| formula | symmetry | case | method | volume per atom [A^3/atom] | expt. |
|---|---|---|---|---|---|
| ZnIn2Se4 | P-42m | +2% biaxial strain in the (001) plane | DFT-HSE06 | 28 | unstrained ZnIn2Se4 (I-4): volume 26.60 Å³/atom (diffraction) |
| Sn7S5Se2 | R-3m | - | r2SCAN+SOC | 25 | - |
| Zr3C | C2/m | - | DFT-r2SCAN | 19 | - |
| ordered Mg0.5Cd0.5Te | Amm2 | - | r2SCAN0 | 34 | - |
| YScV2O8 | I-4 | - | DFT (LDA) | 11 | - |
| zinc-blende HgSe | F-43m | - | DFT-r2SCAN | 30 | volume 28.15 Å³/atom (diffraction) |
| Zr2TaC3 | Immm | - | DFT-r2SCAN | 12 | - |
| Y3Ru2Zn | P4/mmm | - | PET-OMat-S (machine-learned potential) | 21 | - |